First-principles data

According to DFT-PBEsol, MgRh2 (P63/mmc) has a ΔEf of -0.3 eV per atom.

At the DFT-PBEsol level, Mg3ZnGe2O8 (R-3m) shows a D_calc of 4.811 g/cm³, a ⟨dNN⟩ of 1.869 Å, an a of 5.877 Å, a c lattice constant of 14.25 Å, an average nearest-neighbor distance around Mg (CN = 6) of 2.068 Å and an average nearest-neighbor distance around Zn (CN = 6) of 2.090 Å.

According to vdW-DF2, Au substituting for Cu (site 2 of 3) in AgCu7 (Fmmm) (1 in 28) has a DOS near EF (about ±0.4 eV) of 0.283 states/eV per atom.

According to DFT-r2SCAN, the LaLuO3 (11-20) surface (P63/mmc) (thickness t = 3.8 Å) has a theoretical minimum direct band gap of 3.435 eV. In the lab, LaLuO3 (Pnma) shows an optical gap of 5.6 eV (at an unstated temperature, on a single crystal).

At the DFT-PBEsol level, the ScZrGe4 (010) surface (Amm2) (thickness t = 7.6 Å) shows a surface energy γ of 1.7 J/m².

According to r²SCAN+D3(BJ), the P_Se defect in 1T-SnSe2 (P-3m1) (1 of 18 replaced) has an a of 3.844 Å, a c lattice constant of 5.995 Å, an average distance from the dopant site to its 3 nearest neighbors of 2.599 Å and a volume change per atom of -2.680 %.

According to DFT-PBEsol, the orthorhombic YInO3 (100) surface (thickness t = 11.6 Å) has an electron affinity of 3.9 eV.

According to DFT (LDA), a neutral Ga-on-Y antisite (8-fold site) in Y10Ga3As3 (P-62m) (32-atom cell) has a DOS near EF (about ±0.4 eV) of 0.768 states/eV per atom.